Compound  Space group  Method  Remark  Formation energy [eV atom⁻¹]  experimental value
CsRbK2Au2Bi2  #6  MACE-MPA-0+D3(BJ) (machine-learned potential)  -  -0.39  -
calcium lead fluoride CaPb2F6  #71  SevenNet-0 (machine-learned potential)  -  -2.87  -
scandium indium aluminum nitride Sc2InAl3N6  #6  DFT (PBEsol)  -  -1.22  -
CsAcTeSe  #160  r2SCAN+D3(BJ)-ATM  -  -1.93  -
CsICl2  #194  WC  -  -1.39  CsICl2 (R-3m): formation enthalpy -511 kJ/mol, or -1.324 eV/atom (powder, reaction calorimetry with aqueous silver nitrate)
InGa2AsBi2  #119  DFT (r2SCAN)  -  -0.10  -
AuNi3  Pm-3m  hybrid DFT (HSE06)  -  0.11  -
cesium sodium chloride CsNaCl2  #129  WC  doubtful: it includes the strain energy of another functional's geometry  -1.90  -
cesium silver thorium sulfide Cs2Ag2ThS4  #12  r2SCAN+D4  doubtful: it includes the strain energy of another functional's geometry  -1.44  -
Hf2GeTiO8  #65  DFT (PBEsol)  -  -2.99  -
NbAu3 intermetallic  #59  AM05  doubtful: it includes the strain energy of another functional's geometry  -0.10  -
MnFeGa intermetallic  #107  DFT (PBEsol)  -  -0.06  -